TiMoN (No. 109), (110) facet, 4.4 Å slab by DFT (PBEsol) => density of states within about 0.2 eV of the Fermi level 1.027 states/eV per atom
TaTi3Si3Ge (No. 25), indium incorporated on the germanium sublattice (InGe), site fraction 1/4 by DFT (PBE) => density of states within about 0.4 eV of the Fermi level 0.612 states/eV per atom
Li6ZnCl8 (No. 225), neutral chlorine self-interstitial (Cl_i), 30-atom simulation cell by DFT (PBEsol) => net spin moment of the cell 1 μB, largest spin moment on one atom 0.256 μB
GeBi2Te4 (No. 166), freestanding sheet, 2L by vdW-DF-cx => cleavage energy 0.38 J/m2
TaSi2 (tantalum disilicide) (No. 151) by DFT (PBE) => lattice constant a 4.808 Å, lattice constant c 6.595 Å
SnGeO4 (No. 109), (110) facet, 9.4 Å slab by DFT (r2SCAN) => ionization energy 8.41 eV
TlGaTe2 (I4/mcm), (100) surface, 8.4 Å film by DFT (r2SCAN) => electron affinity 4.53 eV
Ga7FeSe8 (No. 8), far configuration by DFT (PBEsol) (remark: doubtful: it includes the strain energy of another functional's geometry) => interaction energy of the pair (negative for attraction) -0.142 eV
TaAsO5 (C2/c) by DFT (r2SCAN) => mean electron mass 0.87 m_e
TiCuAl2 (P4/mmm), neutral Ti vacancy, 32-atom cell, from the pure elements by DFT (PBEsol) => defect formation energy 1.93 eV
Cs5ClBr4 (No. 87) by DFT (PBEsol) => static permittivity 5.9
TaNbC2 (P-6m2), (11-20) surface, 7.4 Å film by DFT (PBEsol) (remark: doubtful: it includes the strain energy of another functional's geometry) => surface energy 2.59 J/m2
Zr3TiN4 (No. 221), neutral vacant zirconium site (VZr), 32-atom simulation cell by DFT (PBE) => mean outward shift of the defect site's first shell of neighbours 0.038 Å, largest shift of a host atom 0.120 Å
InGaAl2N4 (No. 111), neutral vacant indium site (VIn), pure-element reservoirs, 32-atom supercell by DFT (PBEsol) => defect formation energy 5.96 eV
RbBSe3 (No. 14), (001) facet, 11.9 Å slab by DFT (PBE) => ionization energy 4.47 eV
Al2AsBi (No. 156), (11-20) facet, 6.4 Å slab by PBE+D3 => electron affinity 4.39 eV
Ga2TeSe (No. 156), freestanding sheet, 2L by DFT-LDA => calculated smallest direct gap 0.839 eV; vs measured: GaTe0.5Se0.5 (alloy, monoclinic, C2/m): band gap = 1.8 eV (nanostructure, photoluminescence)
L11 CoPt, (10-10) facet, 4.7 Å slab by DFT (PBE) => work function 5.06 eV
Li4PtPdGa2 (R3m), neutral Ga vacancy (8-fold site), 32-atom cell by DFT (PBE) => density of states within about 0.4 eV of the Fermi level 0.353 states/eV per atom
TiGePTe2 (No. 160) by PBE+D3(BJ) => bulk modulus 42 GPa
MnP-type PdGe (Pnma) by DFT (PBE) => density of states within about 0.4 eV of the Fermi level 0.279 states/eV per atom
Hg3Mg3Se5S (No. 157) by DFT (PBEsol) => volume 27.0 Å³/atom
AlInGa6P4As4 (No. 1) by DFT (r2SCAN) => hole mass (harmonic mean over directions) 0.183 m_e
Zr2SSe2Te (No. 156), bismuth incorporated on the tellurium sublattice (BiTe) (site 2 of 2), site fraction 1/8 by DFT (r2SCAN) => density of states within about 0.4 eV of the Fermi level 0.355 states/eV per atom